Task: estimate the EAM (force field) result for tetragonal FePd3Co3Al in P-4m2 (remark: without LO-TO splitting).
Answer: top optical phonon 301 cm⁻¹

Q: What does MACE-MPA-0 (machine-learned potential) give for tetragonal Pb2TiSnO6 in P4/mmm (remark: without LO-TO splitting)?
A: The top optical phonon is 704 cm⁻¹.

Q: What does PBE give for tetragonal W3MoO12 in P4 (under biaxial strain of +1.5% in the (001) plane, other dimensions fixed) (remark: without LO-TO splitting)?
A: The top optical phonon is 1016 cm⁻¹.

Task: estimate the MACE-MPA-0 (machine-learned potential) result for tetragonal LaYAl2O6 in P4/mmm (remark: without LO-TO splitting).
Answer: top optical phonon 739 cm⁻¹

Q: What does MACE-MPA-0 (machine-learned potential) give for tetragonal PbFeO2 in P4/mmm (remark: doubtful: it relaxed to a cell whose proportions differ from the given one's by over 8%; without LO-TO splitting)?
A: The top optical phonon is 414 cm⁻¹.

Task: estimate the SevenNet-l3i5+D3(BJ) (machine-learned potential) result for monoclinic SnSiO3 in Cm (remark: without LO-TO splitting).
Answer: top optical phonon 1043 cm⁻¹

Task: estimate the GFN1-xTB (tight binding) result for trigonal GeSi2 in P3m1 (remark: without LO-TO splitting).
Answer: top optical phonon 438 cm⁻¹

Q: What does PET-OMat-S (machine-learned potential) give for orthorhombic InVO3 in Pnma (remark: without LO-TO splitting)?
A: The top optical phonon is 643 cm⁻¹.

Task: estimate the MACE-MPA-0 (machine-learned potential) result for hexagonal Pt4GeSi in P-6m2 (remark: without LO-TO splitting).
Answer: top optical phonon 252 cm⁻¹

Task: estimate the PBE result for trigonal IrCu2 in P-3m1 (biaxially strained by -3% in the (0001) plane) (remark: without LO-TO splitting).
Answer: top optical phonon 235 cm⁻¹

Task: estimate the MACE-MPA-0 (machine-learned potential) result for sphalerite ZnTe (remark: without LO-TO splitting).
Answer: top optical phonon 166 cm⁻¹
Experiment gives ZnTe (F-43m) a highest zone-centre phonon of 177 cm⁻¹ (zinc blende, single crystal, 300 K, off-resonance Raman).

Task: estimate the PET-OMat-S (machine-learned potential) result for CaVAsO6 in Cm (remark: without LO-TO splitting).
Answer: top optical phonon 957 cm⁻¹

Task: estimate the PET-OMAD-S (machine-learned potential) result for orthorhombic SnSi5 in Imm2 (remark: without LO-TO splitting).
Answer: top optical phonon 487 cm⁻¹

Task: estimate the PBEsol result for cubic Sr2HfSnO6 in Fm-3m (remark: without LO-TO splitting).
Answer: top optical phonon 841 cm⁻¹

Task: estimate the PBEsol result for LiInCl4 in R-3m (at 4 GPa) (remark: without LO-TO splitting).
Answer: top optical phonon 358 cm⁻¹

Q: What does PET-OMat-S (machine-learned potential) give for RhCo in P-6m2 (remark: without LO-TO splitting)?
A: The top optical phonon is 256 cm⁻¹.

Task: estimate the PET-OMAD-S (machine-learned potential) result for Sc2Ga2Al3N7 in Cm (remark: without LO-TO splitting).
Answer: top optical phonon 717 cm⁻¹

Task: estimate the MACE-MPA-0 (machine-learned potential) result for NaInO2 in R-3m (remark: without LO-TO splitting).
Answer: top optical phonon 516 cm⁻¹

Q: What does SevenNet-0 (machine-learned potential) give for rhombohedral Zn2Sc3AlO8 in R-3m (remark: without LO-TO splitting)?
A: The top optical phonon is 629 cm⁻¹.

Task: estimate the PET-MAD-S 1.6 (machine-learned potential) result for trigonal BeHgZn6S8 in P3m1 (remark: without LO-TO splitting).
Answer: top optical phonon 612 cm⁻¹

Q: What does PET-OMAD-S+D3(BJ) (machine-learned potential) give for SrC2-II (remark: without LO-TO splitting)?
A: The top optical phonon is 1871 cm⁻¹.
Experiment gives SrC2 (I4/mmm) a highest zone-centre phonon of 1850 cm⁻¹ (powder).

Task: estimate the MACE-MPA-0 (machine-learned potential) result for hexagonal GdZnTl in P63/mmc (remark: without LO-TO splitting).
Answer: top optical phonon 164 cm⁻¹

Q: What does CHGNet 0.3.0 (machine-learned potential) give for rhombohedral MgCd2CoO4 in R3m (remark: not the ground state; without LO-TO splitting)?
A: The top optical phonon is 495 cm⁻¹.

Q: What does PBEsol give for orthorhombic Ca2Si in Pnma (-3% uniaxial strain along [010], other dimensions held) (remark: without LO-TO splitting)?
A: The top optical phonon is 275 cm⁻¹.

Q: What does SevenNet-0 (machine-learned potential) give for FeSnF4 in Cmmm (remark: without LO-TO splitting)?
A: The top optical phonon is 400 cm⁻¹.

Q: What does PBEsol give for trigonal Ga3AlN4 in P3m1 (biaxially strained by +1% in the (0001) plane) (remark: without LO-TO splitting)?
A: The top optical phonon is 747 cm⁻¹.

Task: estimate the PBEsol result for rhombohedral CuAlC2O6 in R-3 (under biaxial strain of +1.5% in the (0001) plane, other dimensions fixed) (remark: without LO-TO splitting).
Answer: top optical phonon 1396 cm⁻¹

Q: What does SevenNet-0 (machine-learned potential) give for orthorhombic GeHfO4 in Cmmm (remark: without LO-TO splitting)?
A: The top optical phonon is 767 cm⁻¹.

Q: What does PET-OMAD-S (machine-learned potential) give for rhombohedral BaSr2TiWO8 in R3m (remark: without LO-TO splitting)?
A: The top optical phonon is 974 cm⁻¹.

Task: estimate the MACE-MPA-0 (machine-learned potential) result for GeZrO4 in P4/nbm (remark: without LO-TO splitting).
Answer: top optical phonon 733 cm⁻¹
In experiments on GeZrO4 (I41/a), the highest zone-centre phonon is 802 cm⁻¹ (powder, Raman spectroscopy).

Q: What does PET-OMAD-S (machine-learned potential) give for hexagonal SrAu2 in P6/mmm (under biaxial strain of -1.5% in the (0001) plane, other dimensions fixed) (remark: without LO-TO splitting)?
A: The top optical phonon is 145 cm⁻¹.

Task: estimate the PET-OMat-S (machine-learned potential) result for tetragonal CuAlSiSe4 in I-4 (under biaxial strain of +3% in the (001) plane, other dimensions fixed) (remark: without LO-TO splitting).
Answer: top optical phonon 380 cm⁻¹